Calculated properties

| compound | symmetry | system | theory | remark | result | measured |
|---|---|---|---|---|---|---|
| zinc-blende InP | F-43m | -2% biaxial strain in the (001) plane | GFN1-xTB (tight binding) | - | energy relative to the unstrained structure 5.297 meV per atom; mean in-plane normal stress in the tension-positive convention -1.621 GPa | - |
| monoclinic cobalt diarsenide | - | [010], [001] shear strain component = +1.5% | r²SCANh | doubtful: the step to a band edge, which was taken from another method's bands, may not hold here | calculated Eg (direct) 0.759 eV | unstrained CoAs2 (P21/c): band gap 0.35 eV (thermal gap, approximate) |
| Ta2VRu3Si3 | Amm2 | - | SCAN | doubtful: it includes the strain energy of another functional's geometry | formation enthalpy -0.62 eV atom⁻¹ | - |
| alpha-tin | Fd-3m | uniaxially strained by -1.5% along [111] | DFT (PBEsol) | - | electronic density of states near the Fermi level (within about 0.2 eV) 0.064 states/eV per atom; energy relative to the unstrained structure 1.574 meV per atom; uniaxial normal stress (compression negative) -0.921 GPa | - |
| NaCu3O2 | R-3m | - | DFT (PBEsol) | - | average volume per atom 14.4 Å³/atom | - |
| In4Ga3AlN8 | P3m1 | -1% biaxial strain in the (11-20) plane | DFT (PBEsol) | - | average volume per atom 13.1 Å³/atom | - |
| AlB2-type zirconium diboride | - | - | PET-OMat-S (machine-learned potential) | - | G_VRH 223.4 GPa; modulus of elasticity (Hill average) 504.3 GPa; elastic stiffness constant C11 529.5 GPa; elastic stiffness constant C12 38.11 GPa; elastic stiffness constant C13 123.9 GPa; elastic stiffness constant C33 408.8 GPa | shear modulus 220 GPa (ceramic), Young's modulus 490 GPa (hexagonal, 293 K), C11 567.8 GPa (single crystal, 300 K), C12 56.9 GPa (single crystal, 300 K), C13 120.5 GPa (single crystal, 300 K), C33 436.1 GPa (single crystal, 300 K) |
| Ga2AlPAs2 | Imm2 | uniaxially strained by +1.2% along [001] | DFT (r2SCAN) | - | calculated energy band gap 1.55 eV | - |
| Cd3Hg3Zn2Se8 | Cmm2 | (001)-plane biaxial strain: +0.8% | DFT (PBEsol) | - | min. optical phonon freq. at Γ (imag. as negative) 22.26 cm^-1 | - |
| β-LaSc3B4O12 | R32 | -1% uniaxial strain along [1-100] | DFT (PBEsol) | - | cell length a 9.763 Å; cell parameter along the c axis 7.939 Å; mass density 3.839 g/cc; mean NN distance 1.533 Å; d_min(O–first shell) 1.374 Å; maximum first-shell O–neighbour separation r_max 1.384 Å | unstrained LaSc3B4O12 (phase not stated): density 3.8 g/cm³ (single crystal) |
| zinc-blende GeC | F-43m | +1% biaxial strain in the (001) plane | DFT (r2SCAN) | - | energy relative to the unstrained structure 2.456 meV per atom; mean in-plane normal stress in the tension-positive convention 3.707 GPa | - |
| rock-salt SnP | Fm-3m | - | PBE+D3 | doubtful: it includes the strain energy of another functional's geometry | formation enthalpy -0.05 eV atom⁻¹ | - |
| ScPb2NbO6 | Amm2 | - | SevenNet-0+D3(BJ) (machine-learned potential) | - | average volume per atom 14.1 Å³/atom | - |
| Ag2MnSnS4 | I-42m | +2% (001) biaxial strain, out-of-plane dimension fixed | DFT (PBEsol) | doubtful | electronic density of states near the Fermi level (within about 0.2 eV) 0.070 states/eV per atom; spin polarization near EF 22.83 % | - |
| YSc3InN5 | Cm | (010)-plane biaxial strain: -1% | PET-OMAD-S+D3(BJ) (machine-learned potential) | - | energy relative to the unstrained structure 3.141 meV per atom; mean in-plane normal stress in the tension-positive convention -4.286 GPa | - |
| Li3Mn2CoO6 | P1 | - | PBE+U | - | magnetic moment per atom 0.00 μ_B/atom | - |
| Ni4GeSi3 | R3 | - | PET-OMat-S (machine-learned potential) | - | min. optical phonon freq. at Γ (imag. as negative) 104.7 cm^-1 | - |
| Hf2Ta3N5 | R-3m | - | DFT (PBEsol) | - | mass density 14.92 g/cc; mean NN distance 2.206 Å; cell length a 3.131 Å; cell parameter along the c axis 38.13 Å; average Ta-site bond length (6 nearest neighbors) 2.203 Å | - |
| NiCoPt2 | Cmmm | - | DFT (PBEsol) | - | calculated energy band gap 0.00 eV | - |
| SiC (silicon carbide) | P3m1 | uniaxially strained by +2% along [0001] | DFT (r2SCAN) | - | calculated Eg (direct) 3.283 eV | unstrained SiC (cubic, F-43m): smallest direct gap 6.0 eV (300 K) |
| HgZnSe2 | P3m1 | +2.4% uniaxial strain along [1-100], other dimensions held | DFT (PBEsol) | - | energy relative to the unstrained structure 3.022 meV per atom; uniaxial normal stress (compression negative) 1.834 GPa | - |
| hexagonal gallium(III) phosphide | - | - | GW (G0W0@PBE) | - | calculated energy band gap 2.04 eV | GaP (P63mc): band gap 2.19 eV (nanostructure, film, 10 K, photoluminescence excitation) |
| ScInAl2O6 | R3 | -1% biaxial strain in the (11-20) plane | RPBE | - | energy relative to the unstrained structure 2.078 meV per atom; mean in-plane normal stress in the tension-positive convention -3.007 GPa | - |
| YZnPb | Imma | - | DFT (PBEsol) | - | formation enthalpy -0.26 eV atom⁻¹ | - |
| SnPt2S2Te3Se | - | ultrathin sheet, uniaxially strained by -2.4% along a shortest lattice vector | DFT (PBEsol) | - | effective mass of electrons 0.77 m_0 | - |
| WMo3SSe7 | - | ultrathin sheet | DFT (r2SCAN) | doubtful | E_vac − E_VBM 5.64 eV | - |
| Zn3CTe | P3m1 | - | MACE-MPA-0 (machine-learned potential) | - | elastic stiffness constant C11 49.80 GPa; elastic stiffness constant C12 65.91 GPa; elastic stiffness constant C13 31.00 GPa; elastic stiffness constant C33 94.31 GPa; elastic stiffness constant C44 -75.03 GPa | - |
| periclase (magnesia) | - | - | GW (G0W0@PBE) | - | calculated energy band gap 7.34 eV | band gap 7.8 eV (magnesia) |
| TaNbGe2Si2 | Cm | - | DFT (PBE) | - | DOS at EF 0.296 states/eV per atom | - |
| PtCu5 | P4/mmm | - | DFT (PBEsol) | - | mass density 11.86 g/cc; mean NN distance 2.492 Å; cell length a 2.715 Å; average Pt-site bond length (12 nearest neighbors) 2.644 Å | - |
| BaPbP | P-6m2 | - | DFT (PBE) | - | electronic density of states near the Fermi level (within about 0.2 eV) 0.375 states/eV per atom; mean Fermi speed 5.917 10⁵ m/s | - |
| CoAg2Cu5 | P3m1 | uniaxially strained by -1.5% along [1-100] | WC | - | magnetic moment per atom 0.20 μ_B/atom | - |